{"compound": "Mo3AlB8", "space_group": "P6/mmm, #191", "method": "r2SCAN meta-GGA", "shear modulus [GPa]": 153, "Young's modulus [GPa]": 390}
{"compound": "TlBiO3", "space_group": "Pna2_1, #33", "method": "r2SCAN meta-GGA", "shear modulus [GPa]": 28, "Young's modulus [GPa]": 74}
{"compound": "MgSeO4·2H2O", "space_group": "R3, #146", "method": "r2SCAN meta-GGA", "shear modulus [GPa]": 21, "Young's modulus [GPa]": 54}
{"compound": "YNiSb2", "space_group": "P4/nmm, #129", "method": "r2SCAN+U", "shear modulus [GPa]": 33, "Young's modulus [GPa]": 87}
{"compound": "pyrite-type PdAs2", "method": "r2SCAN+rVV10", "shear modulus [GPa]": 66, "Young's modulus [GPa]": 168}
{"compound": "PrPt", "space_group": "Pnma, #62", "method": "r2SCAN meta-GGA", "shear modulus [GPa]": 30, "Young's modulus [GPa]": 83}
{"compound": "Ba2Nb7H2O8", "space_group": "I4/mmm, #139", "method": "r2SCAN meta-GGA", "shear modulus [GPa]": 65, "Young's modulus [GPa]": 158}
{"compound": "RbCuO2", "space_group": "Cmcm, #63", "method": "r2SCAN meta-GGA", "shear modulus [GPa]": 16, "Young's modulus [GPa]": 42}
{"compound": "NiFeHfTi2Mo18S41", "space_group": "P1", "method": "r2SCAN meta-GGA", "shear modulus [GPa]": 29, "Young's modulus [GPa]": 73}
{"compound": "AlAs", "space_group": "Pbam, #55", "expt.": "AlAs (F-43m): shear modulus = 44 GPa, Young's modulus = 116 GPa", "method": "r2SCAN meta-GGA", "shear modulus [GPa]": 38, "Young's modulus [GPa]": 98}
{"compound": "KZr2N3", "space_group": "I4/mmm, #139", "method": "r2SCAN meta-GGA", "shear modulus [GPa]": 58, "Young's modulus [GPa]": 154}
{"compound": "HfMnB4", "space_group": "Cmmm", "method": "r2SCAN meta-GGA", "shear modulus [GPa]": 208, "Young's modulus [GPa]": 484}
{"compound": "NiBe", "space_group": "Pm-3m", "expt.": "Young's modulus = 186 GPa", "method": "r2SCAN meta-GGA", "shear modulus [GPa]": 71, "Young's modulus [GPa]": 190}
{"compound": "Ni3Ge2", "space_group": "P63/m", "method": "r2SCAN meta-GGA", "shear modulus [GPa]": 64, "Young's modulus [GPa]": 172}
{"compound": "SrSeO4", "space_group": "Ia-3d, #230", "method": "GGA-PBEsol", "shear modulus [GPa]": 20, "Young's modulus [GPa]": 53}
{"compound": "KNb3O8", "space_group": "Cmcm, #63", "method": "r2SCAN meta-GGA", "shear modulus [GPa]": 25.7, "Young's modulus [GPa]": 68.4}